First-principles data

BaHfAs2 (space group R-3m) | DFT-r2SCAN | bulk modulus: 69 GPa
Ca2Nd2Mn2O9 (space group P21/c) | DFT-HSE06 | density: 5.80 g/cm³ | energy above competing phases: 19 meV/atom
GdLa17O24ICl5 (space group P1, triclinic) | DFT-r2SCAN | bulk modulus: 61 GPa
HgCd11Zn11BeO24 (space group P1) | B3LYP | calculated band gap: 1.84 eV
W2TiB4 (space group Pmma, orthorhombic) | DFT-r2SCAN | formation energy: -0.69 eV/atom
AlZr3C2 MAX phase (space group P6_3/mmc, hexagonal) | DFT-r2SCAN | volume: 16.0 Å³/atom
Sn2CuPd5 (space group Pbam, orthorhombic) | DFT-PBEsol | volume: 15.4 Å³/atom
Ni2Ta3Hf(011) (space group Fmm2, orthorhombic), NSP calculation | DFT-r2SCAN | surface energy: 2.78 J/m2
B2CS(112) (space group I-42d, tetragonal) | DFT-r2SCAN | surface energy: 1.82 J/m2
RbScTe2 (space group I4/mcm) | r2SCAN+rVV10 | volume: 36.9 Å³/atom
Cd2Al6Te11 (space group C2) | r2SCAN+rVV10 | volume: 31.9 Å³/atom
Ti2Sr3BaO8 (space group Amm2, orthorhombic) | DFT-HSE06 | calculated band gap: 3.52 eV
TaKSeS (space group P6_3mc, hexagonal) | DFT-HSE06 | calculated least direct gap: 1.72 eV | calculated band gap with spin-orbit coupling: 1.17 eV
TaCuRb2Te2Se2 (space group C2/c, monoclinic) | DFT-HSE06 | calculated least direct gap: 2.53 eV
wurtzite-derived WZn3N4 | QSGW with the vertex | band gap by QSGW with the vertex: 4.30 eV | least direct gap by QSGW with the vertex: 4.54 eV [experimental value: band gap = 4.0 eV (powder, diffuse reflectance)]
V3Ta5Cs8N16 (space group P-43m, cubic) | DFT-r2SCAN | density: 5.98 g/cm³ | energy above competing phases: 12 meV/atom | cohesive energy: 5.30 eV/atom